Computed values

Q: What does r2SCAN give for LiLaCdSb2 in P3m1, no. 156?
A: The calculated band gap Eg is 0.74 eV.

Q: What does r2SCAN+rVV10 give for KSrBi in P4/nmm?
A: The formation energy per atom is -0.83 eV per atom.

Task: estimate the PBEsol result for Zr3OsGa5 in P-62m, no. 189.
Answer: bulk resistivity at room temperature 48.5 uOhm cm

Task: estimate the LDA result for hexagonal zinc telluride in P63mc, no. 186.
Answer: magnetic moment 0.00 μB per atom

Task: estimate the r2SCAN result for Sr4Al4Si4H3 in P3m1, no. 156.
Answer: cell volume per atom 20.3 Å^3/atom

Q: What does r2SCAN+D4 give for CuAuCl4 in C2/c, no. 15?
A: The formation energy per atom is -0.55 eV per atom.

Task: estimate the r2SCAN result for CuMgF5 in C2/c, no. 15.
Answer: calculated band gap Eg 1.65 eV

Q: What does PET-OMat, harmonic (on a structure that the potential relaxed and DFT didn't) give for ThZrSn in I4/mmm, no. 139?
A: The wavenumber of the lowest-lying q = 0 optical phonon computed with an ML potential (negative for an unstable mode) is 58 1/cm, the ML-potential frequency of the top Gamma-point phonon excluding the LO shift is 188 1/cm, the minimum phonon frequency over cell-doubling q-points with a machine-learned interatomic potential (negative values denote imaginary frequencies) is 29 1/cm, the wavenumber of the largest imaginary mode from a machine-learned force field (written as negative, 0 if absent) is 0 1/cm, the MLIP maximum phonon frequency is 188 1/cm and the average vibrational frequency calculated with a machine-learned force field is 109 1/cm.

Task: estimate the PBEsol, from the optical spectrum result for NbFeB3 in Cmcm, no. 63 (wavelength: 450, thickness: 10).
Answer: Drude plasma frequency 3.04 eV

Q: What does HSE06 give for NaGeSbO5 in C2/c?
A: The magnetic moment is 0.00 μB per atom.

Task: estimate the r2SCAN+rVV10 result for CsScI3 in P63/mmc, no. 194.
Answer: ħω_p (max) 2.84 eV and ratio of the highest to the intermediate plasma energy ħω_p 3.5

Task: estimate the r2SCAN result for SrZn2Si2 in I4/mmm, no. 139.
Answer: crystal density 4.80 g/cm³, energy above the convex hull of competing phases -15 meV per atom, cohesive energy 3.18 eV per atom and electronic density of states at the Fermi level N(EF) 0.16 per eV per atom

Q: What does r2SCAN+rVV10 give for SiC in P-6m2?
A: The cell volume per atom is 10.4 Å^3/atom.
Measurements on SiC (R3m) find a volume of 10.34 Å³/atom (diffraction).

Task: estimate the r2SCAN result for Ba4ZnSn2WO12 in P4/mmm, no. 123.
Answer: G 83 GPa and E-modulus 209 GPa

Task: estimate the G0W0@r2SCAN (with r2SCAN's spin-orbit coupling added) result for Sr2Sb2O2Se3 in C2/m, no. 12.
Answer: calculated smallest direct gap from G0W0 with spin-orbit coupling 1.52 eV and lowest direct bandgap relative to the fundamental bandgap (one-shot GW with spin-orbit interaction) 0.09 eV

Q: What does PET-OMAD, quasi-harmonic to first order (on a structure that the potential relaxed and DFT didn't) give for LiSrP in P63/mmc, no. 194?
A: The αL (directional avg., 300 K, ML potential) is 13.2 ×10⁻⁶ K⁻¹, the thermodynamic Grüneisen parameter at 300 K computed with a machine-learned interatomic potential is 0.97, the axial thermal expansivity along a at T = 300 K using a machine-learned force field is 25.4 ×10⁻⁶ K⁻¹, the MLIP-predicted axial thermal expansion coefficient αb at 300 K is 25.4 ×10⁻⁶ K⁻¹ and the thermal expansion coefficient along the c axis at 300 K from a machine-learned potential is -11.2 ×10⁻⁶ K⁻¹.